Simulation summary

Task: estimate the DFT (PBEsol) result for In2NP [P-6m2] (remark: doubtful: it includes the strain energy of another functional's geometry).
Answer: formation energy 0.71 eV/atom

Q: What does LAK give for NbV [Cmmm]?
A: The volume per atom is 16.5 Å³ per atom.

Q: What does DFT (PBEsol) give for Co3PtSi4 [R3]?
A: The calculated density is 8.703 g/cm³, the mean NN distance is 2.350 angstrom, the a is 6.364 angstrom, the cell parameter along the c axis is 7.904 angstrom and the average distance from the Pt site to its 13 nearest neighbors is 2.617 angstrom.

Q: What does DFT (PBE) give for Nb2CSi [R-3m] (at 10 GPa)?
A: The average DOS within approximately ±0.2 eV of the Fermi level is 0.655 states/eV per atom and the ⟨v_F⟩ is 4.722 10⁵ m/s.

Task: estimate the PBE+U result for Na10EuCd12 [I-43m].
Answer: a 11.28 angstrom

Q: What does DFT (PBE) give for Pt5NiGe3Si [Amm2] (strained +2.25% in shear between [010] and [100])?
A: The theoretical energy band gap is 0.00 eV.

Task: estimate the SevenNet-l3i5 (machine-learned potential) result for BaSrZr2O6 [Cmmm].
Answer: structural energy difference relative to the Amm2 form -3.50 meV/atom

Q: What does HSE06@PBE give for a two-dimensional (2D) nanosheet of ZnO (biaxial in-plane strain ε = +1.5%)?
A: The valence band maximum below the vacuum level is 5.72 eV.

Q: What does DFT (PBEsol) give for BaCaSb4O12 [P-31m]?
A: The lowest optical-branch frequency at the BZ center (negative for an imaginary mode) is 63.45 cm^-1.

Q: What does LAK give for orthorhombic NiGe (remark: doubtful: it includes the strain energy of another functional's geometry)?
A: The formation energy is -0.13 eV/atom.

Q: What does rev-vdW-DF2 give for AlN [P-6m2]?
A: The incompressibility is 104 GPa.
When AlN (P63mc) is measured, the bulk modulus is 200 GPa (polycrystal, ultrasonic).

Task: estimate the DFT (PBE) result for cubic BaZrO3 [Pm-3m] (+2% biaxial strain parallel to (111), zero out-of-plane strain).
Answer: mean NN distance 2.314 angstrom, shortest Zr–neighbor distance in the first coordination shell 2.140 angstrom and longest Zr–neighbour distance in the first coordination sphere 2.140 angstrom